r²SCAN predicts that Lu2Au2In (P4/mbm) has a lattice parameter a of 7.795 Å and a unit-cell edge length c of 3.637 Å.
r²SCAN predicts that Nb(Hf) in ScHfPt4Al2 (P-6m2, hexagonal) (site fraction 1/4) has a lattice parameter a of 4.238 Å, a unit-cell edge length c of 8.668 Å, a mean distance between the dopant and its 8 nearest neighbours of 2.810 Å and a relative change in mean atomic volume of -0.476 %.
r²SCAN gives Co3PdNi3 (I4mm, tetragonal) a lattice parameter a of 2.532 Å, a unit-cell edge length c of 24.74 Å, a mass density of 9.616 g cm⁻³, an average nearest-neighbor distance ⟨d_NN⟩ of 2.471 Å and a shortest interatomic distance of 2.445 Å.
r²SCAN predicts that Ca8Pt16Al11GaSi4 (Imm2, orthorhombic) has a lattice parameter a of 8.325 Å, a unit-cell edge length b of 8.334 Å and a unit-cell edge length c of 20.96 Å.
GGA-PBEsol predicts that PbCdSn2Se4 (Pmmm, orthorhombic) has a lattice parameter a of 4.157 Å, a unit-cell edge length b of 5.956 Å, a unit-cell edge length c of 8.343 Å, a mass density of 7.017 g cm⁻³, an average nearest-neighbor distance ⟨d_NN⟩ of 2.898 Å and an average bond length from Se to its 6 closest atoms of 2.957 Å.
r²SCAN gives In(Ge) (site 1 of 6) in ordered Ge0.75Si0.25 (R3m, rhombohedral) (site fraction 1/24) a lattice parameter a of 3.978 Å, a unit-cell edge length c of 39.20 Å, a mean distance between the dopant and its 4 nearest neighbours of 2.558 Å and a relative change in mean atomic volume of 1.531 %.
r²SCAN predicts that Y2MnPt3Al4 (C222, orthorhombic) has a lattice parameter a of 5.856 Å, a unit-cell edge length b of 5.860 Å and a unit-cell edge length c of 10.71 Å.
r²SCAN predicts that C(N) (next to 3 Mo and 3 W) in WMo2CrN4 (P-6m2, hexagonal) (site fraction 1/16) has a lattice parameter a of 2.814 Å, a unit-cell edge length c of 11.17 Å, a mean distance between the dopant and its 6 nearest neighbours of 2.158 Å and a relative change in mean atomic volume of 0.212 %.
r²SCAN gives I substituting for S (5-fold site) in SrCuInS3 (Cmcm) (1 in 18) a lattice parameter a of 3.920 Å, a unit-cell edge length b of 12.87 Å, a unit-cell edge length c of 10.28 Å, an average nearest-neighbor distance at the doped site of 2.921 Å and a relative change in mean atomic volume of 3.616 %.
r²SCAN predicts that Cr(Al) (next to 8 Al and 4 Ti) in HfGa2-type TiAl2 (site fraction 1/16) has a lattice parameter a of 3.945 Å, a unit-cell edge length c of 23.95 Å, a mean distance between the dopant and its 12 nearest neighbours of 2.745 Å and a relative change in mean atomic volume of -1.109 %.
r²SCAN gives Mg2Si2PAs3 (C2, monoclinic) a lattice parameter a of 12.01 Å, a unit-cell edge length b of 5.888 Å and a unit-cell edge length c of 5.851 Å.
r²SCAN gives Ta(Hf) in ordered Hf0.5Zr0.5N (P-6m2, hexagonal) (12.5% Ta-doped) a lattice parameter a of 3.153 Å, a unit-cell edge length c of 5.460 Å, a mean distance between the dopant and its 6 nearest neighbours of 2.230 Å and a relative change in mean atomic volume of -0.674 %.
r²SCAN gives In(Pd) in SrPd3CuB (P6/mmm, hexagonal) (site fraction 1/18) a lattice parameter a of 5.585 Å, a unit-cell edge length c of 7.250 Å, a mean distance between the dopant and its 2 nearest neighbours of 2.545 Å and a relative change in mean atomic volume of 1.606 %.
HSE06+D3 predicts that Zn(S) (3-fold site) in Sb2AsS2 (C2/m, monoclinic) (12.5% Zn-doped) has a lattice parameter a of 10.94 Å, a unit-cell edge length b of 3.964 Å, a unit-cell edge length c of 12.78 Å, a mean distance between the dopant and its 3 nearest neighbours of 2.670 Å and a relative change in mean atomic volume of 3.396 %.
r²SCAN gives V substituting for Zn (site 1 of 2) in MgCdZn2Te4 (I-4) (1 in 8) a lattice parameter a of 6.360 Å, a unit-cell edge length c of 12.51 Å, a mean distance between the dopant and its 4 nearest neighbours of 2.719 Å and a relative change in mean atomic volume of 0.649 %.
r²SCAN predicts that Hf2Pt2AlSb (Fdd2) has a lattice parameter a of 8.863 Å, a unit-cell edge length b of 8.863 Å and a unit-cell edge length c of 12.53 Å.
r²SCAN gives CaLa2Se4 (I-42d, tetragonal) a lattice parameter a of 9.032 Å and a unit-cell edge length c of 9.117 Å.
Experimentally, Ga2S3 (Cc) has a = 11.121, b = 6.409, c = 7.012 Å (powder, synchrotron X-ray diffraction, on the paper's own axes). r²SCAN predicts that monoclinic Ga2S3 (Cc) has a lattice parameter a of 11.24 Å, a unit-cell edge length b of 6.449 Å and a unit-cell edge length c of 7.056 Å.
r²SCAN gives Lu(Y) in Y2Pt3AlSi4 (P-4m2, tetragonal) (site fraction 1/8) a lattice parameter a of 4.039 Å, a unit-cell edge length c of 10.48 Å, a mean distance between the dopant and its 16 nearest neighbours of 3.193 Å and a relative change in mean atomic volume of -0.362 %.
r²SCAN gives Ir(Nb) (7-fold site) in Nb5Te4 (I4/m, tetragonal) (site fraction 1/15) a lattice parameter a of 10.38 Å, a unit-cell edge length c of 3.741 Å, a mean distance between the dopant and its 7 nearest neighbours of 2.760 Å and a relative change in mean atomic volume of 0.808 %.
HSE predicts that Sc2TiO5 (Cmcm) has a lattice parameter a of 3.864 Å, a unit-cell edge length b of 10.24 Å, a unit-cell edge length c of 10.04 Å, a mass density of 3.642 g cm⁻³, an average nearest-neighbor distance ⟨d_NN⟩ of 1.963 Å and a shortest interatomic distance of 1.847 Å.
r²SCAN gives HfAgZn14 (Amm2, orthorhombic) a lattice parameter a of 8.441 Å, a unit-cell edge length b of 6.287 Å and a unit-cell edge length c of 9.144 Å.
r²SCAN predicts that Ga(As) (8-fold site) in V3As2 (P4/m, tetragonal) (site fraction 1/16) (remark: doubtful) has a lattice parameter a of 9.551 Å, a unit-cell edge length c of 3.293 Å, a mean distance between the dopant and its 8 nearest neighbours of 2.648 Å and a relative change in mean atomic volume of -0.365 %.
r²SCAN gives GaAl2P3 (P63mc, hexagonal) a lattice parameter a of 3.854 Å and a unit-cell edge length c of 19.04 Å.
GGA-PBEsol predicts that Zn(Co) (next to 11 Co and 1 Ga) in Co8Ga (I4/mmm, tetragonal) (6.25% Zn-doped) has a lattice parameter a of 7.469 Å, a unit-cell edge length c of 3.476 Å, a mean distance between the dopant and its 12 nearest neighbours of 2.495 Å and a relative change in mean atomic volume of 1.096 %.
r²SCAN gives SrPbH6 (R-3) a lattice parameter a of 6.987 Å, a unit-cell edge length c of 6.751 Å, a mass density of 5.251 g cm⁻³, an average nearest-neighbor distance ⟨d_NN⟩ of 2.024 Å and an average bond length from Pb to its 6 closest atoms of 1.944 Å.
r²SCAN predicts that Bi(Te) in chalcopyrite CuInTe2 (5% Bi-doped) has a lattice parameter a of 6.238 Å, a unit-cell edge length c of 12.49 Å, a mean distance between the dopant and its 4 nearest neighbours of 2.736 Å and a relative change in mean atomic volume of 0.205 %.
r²SCAN gives In2Al2NAs3 (Amm2) a lattice parameter a of 4.013 Å, a unit-cell edge length b of 7.856 Å, a unit-cell edge length c of 11.05 Å, a mass density of 4.981 g cm⁻³, an average nearest-neighbor distance ⟨d_NN⟩ of 2.267 Å and an average bond length from As to its 4 closest atoms of 2.524 Å.
r²SCAN predicts that Re(W) (6-fold site) in W5Si3 (C2/c, monoclinic) (site fraction 1/20) has a lattice parameter a of 10.80 Å, a unit-cell edge length b of 9.608 Å, a unit-cell edge length c of 4.939 Å, a mean distance between the dopant and its 6 nearest neighbours of 2.533 Å and a relative change in mean atomic volume of -0.272 %.
r²SCAN gives Ga(Al) (site 1 of 6) in ordered Ta0.25Nb0.75Al3 (P2/m, monoclinic) (site fraction 1/24) a lattice parameter a of 5.069 Å, a unit-cell edge length b of 5.420 Å, a unit-cell edge length c of 9.189 Å, a mean distance between the dopant and its 12 nearest neighbours of 2.821 Å and a relative change in mean atomic volume of 0.008 %.
r²SCAN gives Pt substituting for Ni in Sc3NiAu2 (P4/mmm) (1 in 4) a lattice parameter a of 3.295 Å, a unit-cell edge length c of 10.11 Å, a mean distance between the dopant and its 8 nearest neighbours of 2.809 Å and a relative change in mean atomic volume of 1.063 %.
r²SCAN predicts that LaAuO (P4/nmm, tetragonal) has a lattice parameter a of 4.050 Å and a unit-cell edge length c of 7.563 Å.